Calculations on K2AuBiI6 (Fm-3m) with PBE yield a theoretical electronic band gap of 0.0 eV.
Calculations on a sheet of ZrSnSe2Te2 with r2SCAN yield a workfunction of 5.6 eV.
With r2SCAN, we obtain for YSc4N5 (Immm) an enthalpy of formation of -2.1 eV atom⁻¹.
Calculations on NaNbO3 (sodium niobate) (Amm2) (-1% [010] uniaxial strain) with WC (remark: doubtful) yield a hole eff. mass (directional harmonic avg.) of 1.594 m0.
Calculations on Hf3ZrN4 (Cmmm) (+1.5% uniaxial strain along [001], other dimensions held) with PBE yield a mean nearest-neighbor separation of 2.263 Å, a min. Zr–1NN distance of 2.309 Å and a longest Zr–neighbour distance in the first coordination sphere of 2.327 Å.
Calculations on SnS (tin monosulfide) (Pnma) with PBEsol yield a unit-cell parameter a of 11.14 Å, a lattice parameter b of 3.988 Å, a c lattice constant of 4.229 Å, a density ρ of 5.332 g/cm3, a mean nearest-neighbor separation of 2.626 Å and a min. NN distance for Sn of 2.626 Å. Experimentally, it has a = 11.19, b = 3.98, c = 4.33 Å (295 K, synchrotron powder XRD, on the paper's own axes) and a density of 5.22 g/cm³ (orthorhombic, 298 K).
With HSE06@PBE, we obtain for Cd2Zn2S3Se (P3m1) ((0001)-plane biaxial strain: +3%, cell clamped out of plane) a theoretical minimum vertical band gap of 1.667 eV.
Calculations on sinoite (disilicon dinitride oxide) ((001)-plane biaxial strain: +3%, cell clamped out of plane) with PBEsol yield a mean nearest-neighbor separation of 1.691 Å, a min. Si–1NN distance of 1.657 Å and a longest Si–neighbour distance in the first coordination sphere of 1.765 Å.
Calculations on Co3Cu (Pmmm) with MACE-MPA-0 (machine-learned potential) yield a bulk modulus B0 of 181 GPa.
With PBE, we obtain for Pb2SnHf3O9 (P4/mmm) a V/N of 14 Å³ per atom.
Calculations on Li2Ag4O3 (P-3m1) with rSCAN yield an electronic DOS in a window of about ±0.2 eV centered on the Fermi energy of 0.442 states/eV per atom.
Calculations on willemite-II silicon nitride (uniaxial ε_[111] = +1.5%, ε⊥ = 0) with GFN1-xTB (tight binding) yield an energy difference ΔE with respect to the unstrained lattice of 2.804 meV/atom and a uniaxial stress (+ tensile, − compressive) of 5.678 GPa.
With r2SCAN, we obtain for NbP (I41md) a unit-cell parameter a of 3.336 Å, a c lattice constant of 11.45 Å, a density ρ of 6.457 g/cm3, a mean nearest-neighbor separation of 2.537 Å, a min. Nb–1NN distance of 2.537 Å and a longest Nb–neighbour distance in the first coordination sphere of 2.543 Å. Experiment gives NbP (I41md) a = 3.335, c = 11.379 Å (non-centrosymmetric tetragonal, 300 K, powder XRD) and a density of 6.5 g/cm³ (tetragonal, 298 K).
Calculations on TaNiAl2 (I4/mmm) with LDA yield an electronic DOS in a window of about ±0.2 eV centered on the Fermi energy of 0.826 states/eV per atom and an average vF of 2.673 10⁵ m/s.
Calculations on cubic rubidium cadmium fluoride (shear strain of +1.5% between the [001] and [110] directions) with PBEsol yield an energy difference ΔE with respect to the unstrained lattice of 0.196 meV/atom and a shear stress τ of 0.247 GPa.
With PBE+D3(BJ), we obtain for TiReS3Se (P3m1) an enthalpy of formation of -0.8 eV atom⁻¹.
With PBE, we obtain for KLiTa2O6 (R3) (-1.2% biaxial strain in the (0001) plane) an energy difference ΔE with respect to the unstrained lattice of 2.112 meV/atom and an average in-plane stress (tensile positive) of -1.866 GPa.
Calculations on a nanosheet of HfSnSe2Te2 with PBE yield an electronic DOS in a window of about ±0.2 eV centered on the Fermi energy of 0.184 states/eV per atom.
Calculations on Au2BrI (Amm2) (+1% biaxial strain parallel to (010)) with PBE+D3 yield a total density of states (TDOS) at EF of 0.088 states/eV per atom.
Calculations on ZnSiN2 (R3m) (+0.5% biaxial strain in the (0001) plane) with MACE-MPA-0 (machine-learned potential) yield a lowest Γ-point phonon frequency excluding acoustic modes (imaginary reported as negative) of 153.8 cm^-1.
With PBEsol0, we obtain for HfTiO4 (I-4m2) a theoretical electronic band gap of 4.5 eV. Measurements on HfTiO4 (orthorhombic, Pbcn) find an optical gap of 3.42 eV (film, as deposited, indirect allowed transition, XPS Hf:Ti 0.48:0.52, optical absorption).
Calculations on Ti3CN2 (C2/m) (-3% biaxial strain parallel to (001)) with PET-OMat-S (machine-learned potential) yield an energy difference ΔE with respect to the unstrained lattice of 31.37 meV/atom and an average in-plane stress (tensile positive) of -17.80 GPa.
With PET-OMat-S (machine-learned potential), we obtain for Pb4CdSe5 (I4/mmm) (remark: without LO-TO splitting) an ω_max(Γ) of 162 cm^-1.
With PBE, we obtain for LaAgO2 (P63/mmc) (at a pressure of 10 GPa) a theoretical minimum vertical band gap of 3.085 eV.